linear response in PBEsol gives Hf2Zn intermetallic [I4/mmm] an electron-phonon coupling constant of 0.47. linear response in PBEsol gives Mg2TlPb [Fm-3m] an electron-phonon coupling constant of 0.89. linear response in PBEsol predicts that the tantalum sulfide TaS [P-6m2] has an electron-phonon coupling constant of 0.84. linear response in PBEsol gives the lead niobium sulfide PbNbS2 [P63/mmc] an electron-phonon coupling constant of 0.29. linear response in PBEsol predicts that KAuGeH [P3m1] has an electron-phonon coupling constant of 0.62. linear response in PBEsol predicts that IrGaGe [Cm] has an electron-phonon coupling constant of 0.57. linear response in PBEsol predicts that PdAgBe4 intermetallic [F-43m] has an electron-phonon coupling constant of 0.33. linear response in PBEsol predicts that the lithium palladium silicide LiPd2Si [Fm-3m] has an electron-phonon coupling constant of 0.48. Experimentally, LiPd2Si (Fm-3m) has an electron–phonon coupling constant of 0.49 (full Heusler L21, ceramic, by McMillan's formula, heat capacity with McMillan formula). linear response in PBEsol predicts that HfPd5 intermetallic [P-62m] has an electron-phonon coupling constant of 0.10. linear response in r2SCAN gives the lithium palladium hydride LiPd2H2 [I4/mmm] an electron-phonon coupling constant of 0.47. linear response in PBEsol predicts that the thorium tin telluride Th2SnTe [R-3m] has an electron-phonon coupling constant of 0.34. linear response in PBEsol predicts that ZrBe2 [P63/mmc] has an electron-phonon coupling constant of 0.28.